At the SevenNet-l3i5 (machine-learned potential) level, Ru₂Ta₃ [P4/mmm] shows a volume per atom of 16.5 Å³/atom. According to AM05, LiCH₃O₃ [Pna2₁] has a theoretical Eg^dir of 5.226 eV. At the PBE level, ordered Mg₀.₅Cd₀.₅Se [R3m] (-1% (10-10) biaxial strain) (remark: doubtful) shows a low-frequency dielectric constant of 9.0. In the lab, BaSeO3 (P21/m) shows a = 4.677, b = 5.645, c = 6.851 Å (single crystal, single-crystal X-ray diffraction, on the paper's own axes). At the PBEsol level, BaSeO₃ [P2₁/m] shows a density of 5.153 g/cm^3, a nearest-neighbor distance averaged over all atoms of 1.918 Å, a lattice parameter a of 4.651 Å, a cell length b of 5.636 Å, a c of 6.797 Å and a ∠(a, c) of the conventional cell of 107.0 °. When NiS2 (Pa-3) is measured, the band gap is 0.3 eV (cubic pyrite, 300 K, optical studies). According to PBE, vaesite (NiS₂) has a theoretical bandgap energy of 0.00 eV. At the r²SCAN level, VTiHf₂N₄ [P4mm] (at a pressure of 8 GPa) shows a volume per atom of 10.2 Å³/atom. According to PBE, Mg₈Se₂Te₃S₃ [Pm] (remark: doubtful) has a direction-averaged hole mass mh (harmonic mean) of 0.607 mₑ. According to WC, In₂Sc₂YN₅ [P-1] (remark: doubtful: it includes the strain energy of another functional's geometry) has an E − E(C2/m ordering) of 9.956 meV atom⁻¹.